Cu3VO4 (space group C2/c) by DFT-r2SCAN -> net magnetic moment μ 0.00 μ_B/atom
La2ZnZrO6 (space group P21/c) by DFT-r2SCAN -> mass per unit volume 6.58 g cm⁻³, E_compound − E_competing phases 32 meV/atom, cohesive energy per atom 6.51 eV atom⁻¹
AgVF7 (space group P21) by r2SCAN+U -> calculated lowest direct bandgap 1.07 eV
AuCrS₂ (space group R3̄m) by DFT-r2SCAN -> mass per unit volume 6.74 g cm⁻³, E_compound − E_competing phases -62 meV/atom, cohesive energy per atom 3.96 eV atom⁻¹
AlScTe₃ (space group R3m) by DFT-HSE06 -> calculated lowest direct bandgap 1.54 eV
NaSi (space group P4̄3n) by DFT-r2SCAN -> average volume per atom 23.5 A^3/atom; vs experiment: NaSi (C2/c): volume 24.23 Å³/atom (293 K, diffraction)
Cl₆CrTiTl₂ (space group C2) by DFT-r2SCAN -> calculated band gap E_g 0.43 eV
ZrNiAl-type LaPtSn by DFT-PBE -> average volume per atom 24.2 A^3/atom; vs experiment: LaPtSn (Pnma): volume 23.63 Å³/atom (diffraction)
BaFe2S4 (space group I422) by DFT-r2SCAN -> calculated lowest direct bandgap 1.56 eV
K₂S₅Sn₂ (space group C2/c) by DFT-PBE -> mass per unit volume 3.14 g cm⁻³, E_compound − E_competing phases -18 meV/atom, cohesive energy per atom 3.37 eV atom⁻¹; vs experiment: density 3.35 g/cm³ (monoclinic, X-ray)
LuO₄Tl₂Y (space group P3m1) by HSE06+D3 -> calculated lowest direct bandgap 2.74 eV, calculated band gap in the presence of spin-orbit coupling 2.57 eV, mass per unit volume 9.38 g cm⁻³, E_compound − E_competing phases 39 meV/atom
Fe₃MgO₁₀P₂ (space group P2₁/m) by a test of r2SCAN+U's magnetic order (no splitting calculated) -> average altermagnetic splitting ⟨ΔE⟩ from HSE06 0.000 eV